Experimentally, ZnP2 (P21/c) at ambient pressure has a hole mass of 4.27 m_e (along a, exciton reflectivity and transmission spectra). Experimentally, ZnP2 (P41212) at ambient pressure has a smallest direct gap of 2.46 eV (optical spectra). At the hybrid DFT (HSE06) level, zinc diphosphide in Pna2_1, no. 33 (10 GPa) shows a calculated E_g^dir of 2.600 eV and a harmonic mean of the directional hole effective masses of 0.375 m_0.

At the DFT (r2SCAN) level, Ru5Pt2Si2Ge2 in P3m1, no. 156 (20 GPa) shows an electronic density of states near the Fermi level (within about 0.4 eV) of 0.548 states/eV per atom.

At the DFT (r2SCAN) level, FePt3Pd12 in P4/mmm, no. 123 (5 GPa) shows an electronic density of states near the Fermi level (within about 0.4 eV) of 1.145 states/eV per atom, a spin polarization P close to the Fermi level of -22.79 % and a maximum atom-resolved spin moment of 3.484 μ_B.

At the DFT (PBEsol) level, SrLaZnNbO6 in P1 shows a calculated E_g^dir of 3.269 eV.

At the DFT (PBEsol) level, As2InSe4Cl in C2/m, no. 12 (remark: without LO-TO splitting) shows a highest Γ-point phonon frequency of 227 cm^-1.

At the DFT (r2SCAN) level, MgScNO in Pbcm, no. 57 shows a calculated E_g^dir of 1.950 eV.

At the SCAN+rVV10 level, ZrHg2Sb in I-4m2 (-0.8% biaxial strain in the (001) plane) shows a volume per atom of 21.6 A^3/atom.

Experiment gives unstrained MnCoSi (Pnma) a volume of 12.27 Å³/atom (diffraction). At the DFT (PBEsol) level, orthorhombic MnCoSi in Pnma (+1% biaxial strain in the (001) plane) shows a volume per atom of 11.7 A^3/atom.

At the hybrid DFT (HSE06) level, GdCuAl4Ge2 in R-3m, no. 166 shows an electronic density of states near the Fermi level (within about 0.2 eV) of 0.143 states/eV per atom, a spin polarization P close to the Fermi level of 6.64 % and a maximum atom-resolved spin moment of 7.117 μ_B.

At the DFT (PBEsol) level, PbCd2HgSe4 in Aem2 shows a volume per atom of 30.9 A^3/atom.

According to hybrid DFT (HSE06), AlB3P4 in R3m, no. 160 has a calculated E_g^dir of 2.210 eV.

At the vdW-DF2 level, Ba2Al2O5 in P4/mmm, no. 123 (5 GPa) shows a volume per atom of 13.7 A^3/atom.

At the PBEsol+DMFT level, Pd7Cd in Fm-3m, no. 225 shows a maximum dynamically screened moment of a d shell in the paramagnetic state of 0.092 μ_B, a largest unscreened (instantaneous) d-shell local moment of 0.688 μ_B and a ratio of the quasiparticle effective mass to the band mass of 1.186.

According to DFT (LDA), ZrPt4S7Se3 in P3m1, no. 156 has an electronic density of states near the Fermi level (within about 0.4 eV) of 0.127 states/eV per atom.

At the r2SCAN+SOC level, Sc2SbSe in R-3m, no. 166 (remark: doubtful: it includes the strain energy of another functional's geometry) shows a ΔE_f of -1.47 eV per atom.

At the DFT (r2SCAN) level, V6Ru7 in R-3m, no. 166 (under uniaxial strain of +1.5% in the [0001] direction) shows a cell parameter a of 4.738 angstrom, a c-axis lattice parameter of 27.04 angstrom, a mass per unit volume of 9.602 g/cm^3, a nearest-neighbor distance averaged over all atoms of 2.486 angstrom, a d_min(Ru–first shell) of 2.389 angstrom and a maximum first-shell Ru–neighbour separation r_max of 2.988 angstrom.

In the lab, Cs2SnCl6 (Fm-3m) shows an optical gap of 4.89 eV (powder, diffuse reflectance). According to DFT (r2SCAN), vacancy-ordered double perovskite cesium hexachlorostannate in Fm-3m, no. 225 has a calculated E_g^dir of 3.199 eV.

At the r2SCAN+rVV10 level, C2H7N3S2 in P-1, no. 2 shows an electron effective mass m* of 1.59 m_0.

At the r2SCAN+rVV10 level, PtRhNiAl3 in P4mm, no. 99 (under uniaxial strain of +2.4% in the [110] direction) shows a volume per atom of 13.1 A^3/atom.

According to DFT (r2SCAN), La4Ge2SSe in Cmmm has a mass per unit volume of 5.817 g/cm^3 and a nearest-neighbor distance averaged over all atoms of 3.051 angstrom.

At the HSEsol+SOC level, NaBa4Ta3O12 in Im-3m, no. 229 (under +3% shear between [110] and [001]) shows a calculated bandgap of 4.40 eV.

According to DFT (r2SCAN), Fr4MgP2 in R-3m has a calculated bandgap of 0.43 eV.

According to PET-OMat-S (machine-learned potential), PdCoPt2 in P4/mmm, no. 123 has a frequency of the lowest Γ-point optical mode (negative values denote imaginary frequencies) of 101.3 cm^-1.

At the DFT (LDA) level, Ga3Al5PAs7 in Pm, no. 6 (at the lattice parameters of In3Al5PAs7) shows an electron effective mass m* of 0.05 m_0.

According to DD-RSH-CAM, TaVP2O10 in P4mm, no. 99 (2 GPa) has a calculated bandgap of 4.37 eV.

At the MACE-MPA-0 (machine-learned potential) level, FePt6Au in I4/mmm, no. 139 shows a bulk modulus B of 224 GPa.

At the DFT (PBEsol) level, NaAgGa2S4 in I-42m shows a volume per atom of 22.0 A^3/atom.

According to rev-vdW-DF2, BiAs2InSe2Te4 in Pm, no. 6 (ε_biax = +1.5% in the (001) plane) has a volume per atom of 29.3 A^3/atom.

At the OFR2 level, IrNi7 in Fm-3m, no. 225 shows a magnetic moment of 0.59 μB/atom.

According to optPBE-vdW, Ir2Cu5 in R-3m, no. 166 has a volume per atom of 13.2 A^3/atom.

According to DFT (PBEsol), GdYP2 in R-3m, no. 166 (ε_biax = +1.2% in the (0001) plane) has a magnetic moment of 1.74 μB/atom.

At the RPA@PBEsol level, MnFeSn2 in P4/mmm (remark: not the ground state; doubtful: it includes the strain energy of another functional's geometry) shows a ΔE_f of 0.26 eV per atom.